Calculations on Lu₂TaNbN₄O₂ (Pm) with MACE-MPA-0 (machine-learned potential) yield a volume of 12.9 Å³ per atom.

With SevenNet-0 (machine-learned potential), we obtain for KBi₂NbS₆ (C2/m) a volume of 26.8 Å³ per atom.

With LDA, we obtain for Ba3CaTe4 (P4/mmm) a volume of 38.4 Å³ per atom.

Calculations on In₆GaP₇ (R3) with GAM yield a volume of 25.5 Å³ per atom.

Calculations on pyrite-type platinum pernitride ((001) biaxial strain, ε = -1.6%) with r²SCAN+D3(BJ)+SOC yield a volume of 9.0 Å³ per atom.

Calculations on AsGaSe₂Te (R3m) (under 8 GPa pressure) with r²SCAN+D3(BJ) yield a volume of 20.9 Å³ per atom.

Calculations on Cr₂Fe (Cmcm) with MEAM (force field) yield a volume of 11.9 Å³ per atom.

Calculations on MnFe2Si (Fm-3m) with LDA yield a volume of 10.2 Å³ per atom. Experiment gives it a volume of 10.92 Å³/atom (diffraction).

With r2SCAN, we obtain for AgMnF₃ (Pm3̄m) (remark: doubtful) a volume of 13.7 Å³ per atom.

With r2SCAN, we obtain for K₂GeI₆ (I4/m) a volume of 39.7 Å³ per atom.

Calculations on Ge₇Si₆C₃ (R3m) with PBEsol yield a volume of 17.3 Å³ per atom.

Calculations on CeSF (P4/nmm) (+1.5% biaxial strain in the (001) plane) with PBEsol yield a volume of 17.6 Å³ per atom. Experimentally, unstrained CeSF (P4/nmm) has a volume of 18.45 Å³/atom (diffraction).